First-principles data

Li2GeMo3O8 in P63mc; r2SCAN+U; volume 10.2 Å³/atom; vs experimental value: volume = 10.13 Å³/atom (293 K, diffraction)
Ca3Pd4Bi2As2 in P-3m1; r2SCAN; volume 21.9 Å³/atom
Na2CuMnO4 in P2/m, monoclinic; r2SCAN+U; volume 10.9 Å³/atom
Hf2VPt9 in P4/mmm; r2SCAN; volume 15.7 Å³/atom
Zr6Zn6N in Fd-3m, cubic; r2SCAN; volume 16.7 Å³/atom
Sr3Pd2Au2Sn4 in Immm, orthorhombic; r2SCAN; volume 26.6 Å³/atom
InGeBr3 in Cmcm, orthorhombic; r2SCAN+rVV10; volume 29.6 Å³/atom
NaIn(TeO3)2 in Pbca, orthorhombic; r2SCAN; volume 15.1 Å³/atom; vs experimental value: volume = 14.96 Å³/atom (298 K, diffraction)